{"formula": "Sc2SeTe2", "sg": "P-6m2", "case": "-1% biaxial strain in the (0001) plane", "xc": "DFT (PBE)", "remark": "doubtful", "N(E) within ~0.2 eV of E_F [states/eV per atom]": 0.062}
{"formula": "Hg3Cd3SSe5", "sg": "P3m1", "xc": "WC", "computed electronic band gap [eV]": 0.00}
{"formula": "Si2GeSn", "sg": "Cm", "case": "biaxially strained by -1% in the (001) plane", "xc": "GFN1-xTB (tight binding)", "cell volume per atom [Å³ per atom]": 24.3}
{"formula": "NiCu7", "sg": "Fm-3m", "xc": "WC", "computed electronic band gap [eV]": 0.00}
{"formula": "GaInNSb", "sg": "Pm", "xc": "DFT (PBEsol)", "cell volume per atom [Å³ per atom]": 21.8}
{"formula": "Ti3BaO6", "sg": "P4/mmm", "case": "at a pressure of 3 GPa", "xc": "DFT (PBE)", "magnetic moment [Bohr magnetons per atom]": 0.17}
{"formula": "In4YN5", "sg": "I4/m", "xc": "DFT (PBEsol)", "hole effective mass (harmonic mean over directions) [mₑ]": 0.555}
{"formula": "RbCs3ClI3", "sg": "R-3m", "case": "+2% biaxial (10-10) strain at constant perpendicular cell length", "xc": "DFT (PBEsol)", "avg. NN distance r_NN [Å]": 3.795, "shortest center-to-vertex distance in the Cl coordination polyhedron [Å]": 3.795, "longest center-to-vertex distance in the Cl coordination polyhedron [Å]": 3.921}
{"formula": "NbHf2TiO8", "sg": "P2", "case": "uniaxially strained by +0.75% along [010]", "xc": "DFT (PBEsol)", "magnetic moment [Bohr magnetons per atom]": 0.06}
{"formula": "Sn4VS9Se", "sg": "P3m1", "case": "biaxially strained by -1.2% in the (0001) plane", "xc": "PBE+D3(BJ)", "cell volume per atom [Å³ per atom]": 21.4}
{"formula": "InCuH2O2", "sg": "P-4m2", "case": "at 8 GPa", "xc": "DFT (PBE)", "unit cell dimension a [Å]": 4.710, "c-axis length [Å]": 2.760, "D_calc [g/cc]": 5.761, "avg. NN distance r_NN [Å]": 1.444, "shortest center-to-vertex distance in the In coordination polyhedron [Å]": 2.362, "longest center-to-vertex distance in the In coordination polyhedron [Å]": 2.842}
{"formula": "TiSiO4", "sg": "P2", "case": "+1.5% uniaxial strain along [010]", "xc": "r2SCAN meta-GGA", "longest center-to-vertex distance in the Ti coordination polyhedron [Å]": 1.820}
{"formula": "Al2GaInN4", "sg": "P3m1", "case": "biaxially strained by +2% in the (11-20) plane", "xc": "SevenNet-0 (machine-learned potential)", "cell volume per atom [Å³ per atom]": 12.5}
{"formula": "VGaMg2P4", "sg": "I-4", "xc": "r2SCAN+D3(BJ)-ATM", "remark": "doubtful: the gap is so narrow that the bands may be inverted", "electron band mass [mₑ]": 0.42}
{"formula": "CuPt-ordered In2PAs", "case": "at a pressure of 1 GPa", "xc": "DFT (PBE)", "cell volume per atom [Å³ per atom]": 27.5}
{"formula": "Mo2TaTi", "sg": "Fm-3m", "xc": "EAM (force field)", "remark": "without LO-TO splitting", "ω_max(Γ) [cm-1]": 243}
{"formula": "Al2GaH9", "sg": "P-3m1", "xc": "PET-OMat-S (machine-learned potential)", "cell volume per atom [Å³ per atom]": 10.3}
{"formula": "NbSSe", "sg": "R3m", "case": "+1.6% biaxial (0001) strain at constant perpendicular cell length", "xc": "GFN1-xTB (tight binding)", "N(E) within ~0.2 eV of E_F [states/eV per atom]": 1.492, "average v_F [10⁵ m/s]": 1.086, "energy difference ΔE with respect to the unstrained lattice [meV per atom]": 3.761, "mean in-plane stress σ_∥ (positive = tensile) [GPa]": 1.989}
{"formula": "NbAlTe4", "sg": "I222", "case": "under +6.75% shear between [010] and [001]", "xc": "rev-vdW-DF2", "energy difference ΔE with respect to the unstrained lattice [meV per atom]": 4.197, "shear component of the stress tensor [GPa]": 0.581}
{"formula": "SnPb4Si", "sg": "P3m1", "xc": "MACE-MPA-0 (machine-learned potential)", "cell volume per atom [Å³ per atom]": 36.8}
{"formula": "NbSe2F", "sg": "Amm2", "xc": "SevenNet-0 (machine-learned potential)", "remark": "without LO-TO splitting", "ω_max(Γ) [cm-1]": 546}
{"formula": "Al3Sc2YN6", "sg": "C2/m", "xc": "r2SCAN meta-GGA", "electron band mass [mₑ]": 0.38}
{"formula": "Te (tellurium)", "sg": "C2/m", "xc": "rev-vdW-DF2", "remark": "doubtful: it relaxed to a cell whose proportions differ from the given one's by over 8%", "computed electronic band gap [eV]": 0.00, "measured": "Te (trigonal): band gap = 0.33 eV (thermal gap)"}
{"formula": "Ti4LaCa2NaO12", "sg": "P-42m", "case": "biaxially strained by +0.8% in the (100) plane", "xc": "rev-vdW-DF2", "hole effective mass (harmonic mean over directions) [mₑ]": 1.865}
{"formula": "SiGe2N4", "sg": "P21/m", "case": "+3% biaxial strain in the (010) plane", "xc": "DFT (PBEsol)", "longest center-to-vertex distance in the Ge coordination polyhedron [Å]": 1.897, "(010) out-of-plane strain [%]": -1.133}
{"formula": "Pt", "sg": "Fm-3m", "xc": "DFT (PBEsol)", "cell volume per atom [Å³ per atom]": 15.0, "measured": "volume = 15.08 Å³/atom (diffraction)"}
{"formula": "SnGe2Te3", "sg": "Cm", "xc": "DFT (PBE)", "hole effective mass (harmonic mean over directions) [mₑ]": 0.123}
{"formula": "Bi2Te2Se", "case": "sheet, +2% biaxial strain in its plane", "xc": "DFT (PBE)", "electron band mass [mₑ]": 0.09}
{"formula": "Ga3PAs2", "sg": "I-4m2", "case": "fixed Al3PAs2 cell", "xc": "DFT (PBEsol)", "computed electronic band gap [eV]": 0.74}
{"formula": "Al2TiLaO6", "sg": "I-42m", "case": "at a pressure of 1.5 GPa", "xc": "HSE06+D3(BJ)", "maximum site-projected spin moment [μB]": 0.749}
{"formula": "rhombohedral AlBiO3", "xc": "DFT (PBEsol)", "cell volume per atom [Å³ per atom]": 11.0}
{"formula": "Al2Sc3N5", "sg": "C2/m", "xc": "DFT-LDA", "remark": "doubtful: it includes the strain energy of another functional's geometry", "ΔH_f [eV atom⁻¹]": -2.00}